Formula & Symmetry & Case & Method & Remark & Result & experiment \\
\hline
WVS4 & #187 & on the lattice of WMoS4 & DFT-PBEsol & - & density of states within about 0.2 eV of the Fermi level 0.315 states/eV per atom; spin polarisation near the Fermi level -34.34 %; largest spin moment on one atom 0.811 μB & - \\
Fe & Fm-3m & - & DFT-PBE & - & density of states within about 0.2 eV of the Fermi level 1.734 states/eV per atom; mean Fermi velocity 3.550 10⁵ m/s & - \\
GaAlSeS & P3m1 & -1.2% biaxial strain parallel to (0001) & PBE+D3(BJ) & - & energy relative to the unstrained cell 2.763 meV/atom; mean in-plane stress, positive in tension -1.550 GPa & - \\
AcH$_{2}$ & Fm-3m & - & r²SCAN+rVV10 & - & volume 17.1 Å³/atom & - \\
WMoSe$_{2}$Te$_{2}$ & - & atomically thin sheet & DFT-PBEsol & doubtful & electron affinity 4.50 eV & - \\
Li2O & Fm-3m & +2% biaxial strain in the (111) plane & PBE+D3(BJ) & - & volume 8.0 Å³/atom & unstrained Li2O (Fm-3m): volume = 8.23 Å³/atom (diffraction) \\
CsPbI$_{3}$ & Pm-3m & constrained to the CsPbBr$_{3}$ lattice & DFT-PBE & without LO-TO splitting & highest zone-center phonon 139 cm-1 & - \\
TiV$_{2}$W$_{3}$N$_{6}$ & Imm2 & uniaxial [001] strain of +3%, laterally clamped & DFT-r2SCAN & - & mean distance to the nearest neighbour 2.138 Å; shortest distance from W to its first shell of neighbours 2.130 Å; longest distance from W to its first shell of neighbours 2.184 Å & - \\
Ge$_{2}$Si & P-3m1 & - & DFT-r2SCAN & - & computed band gap 0.72 eV & - \\
L11 PtPd & R-3m & - & DFT-PBEsol & - & density of states within about 0.2 eV of the Fermi level 1.837 states/eV per atom; mean Fermi velocity 3.490 10⁵ m/s & - \\
Li6S2HBr & C2 & - & PET-OMat-S+D3(BJ) (machine-learned potential) & - & lowest optical phonon at the zone centre (negative if imaginary) -68.05 cm⁻¹ & - \\
TiCrCo$_{2}$Sb$_{2}$ & R3m & - & SevenNet-0 (machine-learned potential) & - & lowest optical phonon at the zone centre (negative if imaginary) 73.32 cm⁻¹ & - \\
PdNiGeSi & Pmn2$_{1}$ & -0.5% biaxial strain parallel to (100) & PET-OMat-S (machine-learned potential) & - & energy relative to the unstrained cell 0.241 meV/atom; mean in-plane stress, positive in tension -0.510 GPa & - \\
Sc$_{2}$S$_{2}$Se & P-3m1 & - & PBE+D3(BJ) & doubtful & electron effective mass 1.32 m_e & - \\
Lu$_{2}$ScTl$_{9}$ & P-3m1 & - & DFT-PBEsol & - & density of states within about 0.4 eV of the Fermi level 0.513 states/eV per atom & - \\
K$_{5}$CuSb$_{2}$ & R-3m & +1.2% biaxial strain parallel to (0001) & vdW-DF-cx & doubtful & hole mass (harmonic mean over directions) 1.081 m_e & - \\
CdTe & - & - & Stillinger-Weber (force field) & - & volume 34.0 Å³/atom & volume = 34.01 Å³/atom (diffraction) \\
Mo$_{2}$Co & Fm-3m & P = 16 GPa & DFT-r2SCAN & - & density of states within about 0.2 eV of the Fermi level 1.099 states/eV per atom & - \\
CSi$_{9}$ & I-4m2 & - & PET-OMAD-S (machine-learned potential) & without LO-TO splitting & highest zone-center phonon 579 cm-1 & - \\
VO$_{2}$ & Pnma & - & SCAN & - & magnetic moment 0.33 μB/atom & - \\
MnTe & P63/mmc & - & DFT-PBEsol & not the ground state; doubtful & lattice constant c 5.679 Å; mean distance to the nearest neighbour 2.769 Å; shortest distance from Te to its first shell of neighbours 2.769 Å; longest distance from Te to its first shell of neighbours 2.769 Å & a = 4.116, c = 6.661 Å (polycrystal, 4 K, neutron powder diffraction) \\
corundum-type Ti$_{2}$O$_{3}$ & - & +2% biaxial strain parallel to (0001) & PET-OMat-S (machine-learned potential) & - & energy relative to the unstrained cell 6.151 meV/atom; mean in-plane stress, positive in tension 4.565 GPa & - \\
BaSrTi$_{2}$O$_{6}$ & P4/mmm & - & DFT-PBEsol & - & formation energy -3.21 eV/atom & - \\
rock-salt BaSe & - & +3.6% [111] uniaxial strain & DFT-r2SCAN & without LO-TO splitting & highest zone-center phonon 105 cm-1 & unstrained BaSe (Fm-3m): highest zone-centre phonon = 100 cm⁻¹ (infrared reflection TO mode) \\